Calculated properties

Calculations on the (11-20) surface of PtSeTe (P3m1) (7.8 Å film) with PBEsol yield a surface energy γ of 1.00 J/m². Calculations on Co3PtSi4 (R3) with PBEsol yield a cell volume per atom of 11.5 Å^3/atom. Calculations on ordered InP0.25Sb0.75 (Pmm2) with PBE yield a unit-cell edge length a of 4.570 Å, a unit-cell parameter b of 9.170 Å and a c-axis length of 6.445 Å. Calculations on AuCuSnBi (P3m1) with PET-MAD-S 1.6 (machine-learned potential) yield an elastic constant C44 of 25.84 GPa. Calculations on the (010) surface of ordered In0.6Ga0.4P0.8As0.2 (Imm2) (6.1 Å film) with r2SCAN yield an E_vac − E_VBM of 5.12 eV. Calculations on YInSc4Al4N10 (P-1) with PBE yield a cell volume per atom of 10.9 Å^3/atom. Calculations on Se(Sn) (q = 0) in SnBiSbSe4 (R3m) (28-atom cell) with rev-vdW-DF2 yield an average outward displacement of the defect's nearest neighbors of 0.152 Å and a maximum atomic displacement in the host lattice of 0.184 Å. With PET-MAD-S 1.6 (machine-learned potential), we obtain for the (111) surface of W (Pm-3n) (4.0 Å film) a surface energy γ of 3.79 J/m². Measurements on W (Im-3m) find a mean surface energy of 2.9 J/m² (crystal-vapor). With SevenNet-0 (machine-learned potential), we obtain for Se(F) in Ta2F (Fmmm) (1 in 12) (remark: doubtful: it relaxed to a cell whose proportions differ from the given one's by over 8%) a substitutional energy of 2.98 eV. With r2SCAN+D3(BJ), we obtain for Na3Li3ZnGa2 (Cm) a calculated band gap Eg of 0.00 eV. Calculations on 2H β-GaSe with LDA yield a calculated band gap Eg of 0.79 eV. Measurements on it find a band gap of 1.92 eV (powder, diffuse reflectance). Calculations on the (110) surface of γ-TiAl (P4/mmm) (16.0 Å film) with r2SCAN yield a surface energy γ of 1.79 J/m². With PET-OMAD-S (machine-learned potential), we obtain for Ga(Ge) in ordered Ge0.2Si0.8 (C2/m) (1 in 6) a substitutional energy of 0.33 eV. Calculations on the (10-10) surface of LiC6 (P6/mmm) (11.2 Å film) with r2SCAN yield a surface energy γ of 4.00 J/m². Calculations on the (10-10) surface of L11 PtCu (R-3m) (3.9 Å film) with PBE yield a surface energy γ of 1.73 J/m². Calculations on ordered Al0.5Ga0.5N (P3m1) with PET-MAD-S 1.6 (machine-learned potential) yield a cell volume per atom of 10.9 Å^3/atom.